DFT results

With GGA-PBEsol, we obtain for a neutral Mg vacancy (site 3 of 3) in Mg3Cd3S2Te4 [P1] (36-atom cell, from the pure elements) a formation enthalpy of 3.99 eV.
With r2SCAN+SOC, we obtain for a W_Mo center in GaMo₆Si [Pm3̄] (1 in 24) a D(E) averaged from about 0.4 eV below to about 0.4 eV above E_F of 0.445 states/eV per atom.
With GGA-PBEsol, we obtain for a Ga_Sn center (site 1 of 2) in InSn₃Te₄ [P4/mmm] (1 in 12) a D(E) averaged from about 0.4 eV below to about 0.4 eV above E_F of 0.306 states/eV per atom.
Calculations on a neutral V_Ga center (site 4 of 4) in Al₃Ga₄N₈Sc [Cm] (32-atom cell, from the pure elements) with HSE06 yield a formation enthalpy of 7.88 eV.
With r²SCAN, we obtain for a (111) slab of H₂Ta (about 10 Å thick, with O for the outermost H) a calculated energy gap of 0.00 eV.
Calculations on Se substituting for S (next to 6 Y) in SrY2S3 [P-3m1] (1 in 12) with LDA (remark: doubtful: it includes the strain energy of another functional's geometry) yield a substitution energy of 1.01 eV.
With r²SCAN, we obtain for the (001) surface of Rh2Pt3 [I4/mmm] (9.7 Å film) an average nearest-neighbour interatomic distance of 2.698 Å, a vertical distance between the film's topmost and bottommost nuclei of 7.568 Å and a shortest nearest-neighbor distance of 2.688 Å.
With GGA-PBEsol, we obtain for the (100) surface of V5Cr4 [I4/mmm] (8.7 Å film) a D(E) averaged from about 0.2 eV below to about 0.2 eV above E_F of 1.286 states/eV per atom.
Calculations on a neutral V_Pt center in Pt₃Te₈ [R3̄] (33-atom cell, Te-rich) with SevenNet-0 (machine-learned potential) (remark: doubtful: it relaxed to a cell whose proportions differ from the given one's by over 8%) yield a formation enthalpy of -0.01 eV.
Calculations on Sr3SiO [Imma] with GGA-PBEsol yield an atomic volume of 25.0 Å3/atom. Measurements on Sr3SiO (Pnma) find a volume of 25.54 Å³/atom (diffraction).
Calculations on a neutral C interstitial in RhPd3 [Pm-3m] (32-atom cell, Pd-rich) with HSE06 (remark: doubtful: it includes the strain energy of another functional's geometry) yield a formation enthalpy of 0.20 eV.
With LDA, we obtain for Sn substituting for Sb in In2Ga2As3Sb [Fmm2] (1 in 4) a calculated HOMO-LUMO gap of 0.000 eV.
Calculations on an isolated sheet of MoS₃TaTe [P2/m] (3 layers) with rVV10 (remark: doubtful) yield an electron work function of 5.00 eV.
With LDA, we obtain for the (001) surface of CsInBr3 [P-1] (8.7 Å film) (remark: doubtful: it includes the strain energy of another functional's geometry) a surface energy per unit area of 0.11 J m⁻².
With r2SCAN+D3(BJ)+SOC, we obtain for the (110) face of AgSe₅Sn₄ [I4/m] (13.0 Å film) (remark: doubtful: it includes the strain energy of another functional's geometry) a surface energy per unit area of 0.42 J m⁻².
Calculations on a neutral V_As center (next to 1 Ga and 3 In) in As₃Ga₂In₅P₄ [Cm] (42-atom cell) with HSE06 yield a calculated largest energy gap near the Fermi level of 1.060 eV and a calculated HOMO-LUMO gap of 0.000 eV.